DFT (r2SCAN) run on TaNb₃B₄ in Cm, #8 finished: density of states within about 0.4 eV of the Fermi level = 0.227 states/eV per atom
rSCAN run on ZrIrGe in P6̄m2, #187 finished: density of states within about 0.2 eV of the Fermi level = 0.691 states/eV per atom, mean Fermi velocity = 3.969 10⁵ m/s
DFT (r2SCAN) run on Cs₂HOCl in P2₁/m, #11 finished: lowest optical phonon at the zone centre (negative if imaginary) = 30.05 cm⁻¹, mean electronic relative permittivity = 2.478, long-wavelength refractive index (mean over directions) = 1.574
DFT (PBEsol) run on Al₂Se₅ in I4/m, #87, -1% (001) biaxial strain finished: volume = 23 Å³/atom
hybrid DFT (HSE06) run on AlNbO4 in F-43m finished: mean electron effective mass = 0.69 m_e
DFT (PBEsol) run on MgRh₂B₂ in I4/mmm, #139 (remark: without LO-TO splitting) finished: highest zone-center phonon frequency = 627 cm-1
GFN1-xTB (tight binding) run on Ga₃BP₄ in Amm2, #38 finished: volume = 20 Å³/atom
MS1 run on pyrite-type PbO2 in Pa-3 finished: calculated band gap = 0.0 eV; vs measured: PbO2 (β, P42/mnm): optical gap = 1.7 eV
DFT (LDA) run on WTi in P4₂/mmc, #131 finished: density of states within about 0.2 eV of the Fermi level = 1.101 states/eV per atom
r2SCAN+SOC run on La₂YLuPSbBi₂ in Pm, #6 finished: density of states within about 0.4 eV of the Fermi level = 0.190 states/eV per atom, energy of mixing from La2Y2PSbBi2 and La2Lu2PSbBi2 in the P2/m structure = -1.356 meV/atom
DFT (r2SCAN) run on HgZn₄STe₄ in R3m, #160 (remark: doubtful: the gap is so narrow that the bands may be inverted) finished: hole mass (harmonic mean over directions) = 0.169 m_e
GW (G₀W₀@HSE06) run on B₂PAs in I4̄2d, #122 finished: calculated smallest direct gap = 2.245 eV
r2SCAN+D4 run on SrGa4O7 in C2/c, +1.6% uniaxial strain along [001] finished: volume = 14 Å³/atom; vs measured: unstrained SrGa4O7 (C2/c): volume = 14.11 Å³/atom (diffraction)
rVV10 run on In₂SrCl₂Br₂ in C2/m, #12 finished: density = 3.901 g/cm³, mean distance to the nearest neighbour = 2.992 Å, lattice constant a = 16.43 Å, lattice constant b = 4.333 Å, lattice constant c = 7.204 Å, β of the conventional cell = 114.5 °
rev-vdW-DF2 run on A15 V3Pd in Pm-3n finished: volume = 14 Å³/atom; vs measured: volume = 14.07 Å³/atom (diffraction)
DFT (r2SCAN) run on ZrV₂ in I4/mmm, #139 finished: resistivity times mean free path, ρλ (in the basal plane) = 7.542 10⁻¹⁶ Ω m², resistivity times mean free path, ρλ (along c) = 13.20 10⁻¹⁶ Ω m²